GFN1-xTB (tight binding) run on W2Mo2Se7Te (space group Pm) (remark: doubtful: it relaxed to a cell whose proportions differ from the given one's by over 8%) finished: electron effective mass m* = 0.87 m_0
MACE-MPA-0+D3(BJ) (machine-learned potential) run on InGaAlSb3 (space group P3m1) finished: lowest q = 0 optical phonon frequency ν_opt (minus sign if imaginary) = 34.69 1/cm
DFT-PBE run on HfAl2BaO6 (space group #123) (remark: doubtful) finished: harmonic mean of the directional hole effective masses = 2.227 m_0
LAK run on Bi2SbS3 (space group P-3m1), at 0.5 GPa (remark: doubtful) finished: DOS at the Fermi level = 0.487 states/eV per atom
DFT-HSE06 run on lead metastannate (PbSnO3) (space group #99), in the PbTiO3 lattice finished: computed direct gap Eg,dir = 3.996 eV [lab value: unstrained PbSnO3 (Fd-3m): band gap 2.8 eV (powder, UV-vis diffuse reflectance)]
DFT (LDA) run on ordered Sc2Se1.5Te1.5 (space group #6) finished: density of states N(E) averaged over approximately EF ± 0.4 eV = 0.126 states/eV per atom
DFT (LDA) run on ZrW2TiSi4 (space group Pmm2), at 8 GPa finished: density of states N(E) averaged over approximately EF ± 0.2 eV = 0.388 states/eV per atom
revTPSS run on trirutile nickel tantalate, ferromagnetic finished: maximum site-projected spin moment = 1.582 μB [lab value: NiTa2O6 (P42/mnm): ordered moment 1.6 μB (for Ni, 1.5 K, neutron powder diffraction)]
PET-OMAD-S (machine-learned potential) run on Cs2Sn2Cl5Br (space group Cmmm) finished: E_f = -1.46 eV/atom
DFT-PBEsol run on ordered Hf1.5Ti0.5NbN3 (space group #164) finished: density of states N(E) averaged over approximately EF ± 0.4 eV = 0.363 states/eV per atom
DFT-PBE run on Y2NAs (space group #156) finished: volume = 24.9 Å³ per atom
SCAN run on ordered PbZr0.5Ti0.5O3 (space group #99), -3% strain along [110], no Poisson relaxation (remark: doubtful) finished: electron effective mass m* = 0.78 m_0
DFT-PBEsol run on titanium(II) sulfide (TiS) (space group #187), under uniaxial strain of -2% in the [0001] direction finished: lowest q = 0 optical phonon frequency ν_opt (minus sign if imaginary) = 362.6 1/cm
DFT-PBE run on Ga2Hg2Mn (space group #69) (remark: not the ground state) finished: density of states N(E) averaged over approximately EF ± 0.2 eV = 0.466 states/eV per atom, DOS spin polarization near EF = -64.02 %, maximum site-projected spin moment = 1.529 μB
PBE0 run on Sn2LaKO6 (space group #123) finished: computed direct gap Eg,dir = 4.445 eV
GFN1-xTB (tight binding) run on ordered Ga0.5Al0.5P (space group #115), (110) plane strained biaxially by +2.4% finished: volume = 22.4 Å³ per atom
DFT (LDA) run on Al2NiNb (space group #119) (remark: without LO-TO splitting) finished: ω_max(Γ) = 378 1/cm
vdW-DF-cx run on Pb2PH (space group P3m1) finished: density of states N(E) averaged over approximately EF ± 0.2 eV = 0.277 states/eV per atom, Fermi velocity averaged over the Fermi surface = 5.846 10⁵ m/s
DFT-PBEsol run on ZrNbSiGe (space group Pmmm) finished: computed electronic band gap = 0.00 eV
DFT-PBE run on NiFeSbBr (space group #156) (remark: doubtful: it includes the strain energy of another functional's geometry) finished: E_f = 0.26 eV/atom
RPBE run on HfSi3O8 (space group Cmmm) finished: lowest q = 0 optical phonon frequency ν_opt (minus sign if imaginary) = 70.14 1/cm
DFT-PBE run on Fe2YB2 (space group #139), (100) plane strained biaxially by -4.5% finished: density of states N(E) averaged over approximately EF ± 0.2 eV = 0.739 states/eV per atom, DOS spin polarization near EF = -40.20 %, maximum site-projected spin moment = 0.715 μB, elastic strain energy = 44.73 meV atom⁻¹, mean in-plane normal stress in the tension-positive convention = -13.38 GPa
TPSS run on Bi2In2Pd3 (space group #12), in the Ni3In2Bi2 lattice finished: density of states N(E) averaged over approximately EF ± 0.2 eV = 0.382 states/eV per atom
GW (G0W0@PBEsol) run on ordered Ga0.5Al0.5N (space group #156), (0001) plane strained biaxially by -0.5% finished: computed direct gap Eg,dir = 4.328 eV
rev-vdW-DF2 run on FeCuOTe (space group #129), (001)-plane biaxial strain: +2.4%, cell clamped out of plane finished: mean nearest-neighbour distance = 2.310 Å, shortest Cu–neighbor distance in the first coordination shell = 2.627 Å, longest Cu bond length in the first coordination shell = 2.809 Å
PET-MAD-S 1.6+D3(BJ) (machine-learned potential) run on gold monoiodide (AuI) (space group #138) finished: GH = 6.62 GPa, Young's modulus (Voigt–Reuss–Hill average) = 17.82 GPa, C11 = 34.91 GPa, C12 = 11.60 GPa, C13 = 12.25 GPa, C33 = 30.41 GPa
optB88-vdW run on hexagonal GeSb2Te4 (space group R-3m) finished: density of states N(E) averaged over approximately EF ± 0.2 eV = 0.297 states/eV per atom
SCAN run on Hg8S5Se3 (space group P3m1) (remark: doubtful: it includes the strain energy of another functional's geometry) finished: E_f = -0.22 eV/atom
DFT-r2SCAN run on V4BaCs2O12 (space group #123) finished: magnetic moment = 0.00 μ_B/atom
EAM (force field) run on Pd2Fe3 (space group R-3m) finished: lowest q = 0 optical phonon frequency ν_opt (minus sign if imaginary) = 56.24 1/cm
DFT-PBE run on ScYB2N4 (space group #8) finished: volume = 12.5 Å³ per atom
DFT-PBE run on ordered Mg0.5Cd0.5SnO3 (space group #146), (0001) plane strained biaxially by -1% finished: volume = 12.4 Å³ per atom